Simulation summary

compound  space group  functional  largest local magnetic moment (spin contribution) [μB]  experiment
Cr2O3  R-3c  r²SCAN  2.795  ordered moment 2.48 μB (for Cr, spherical neutron polarimetry)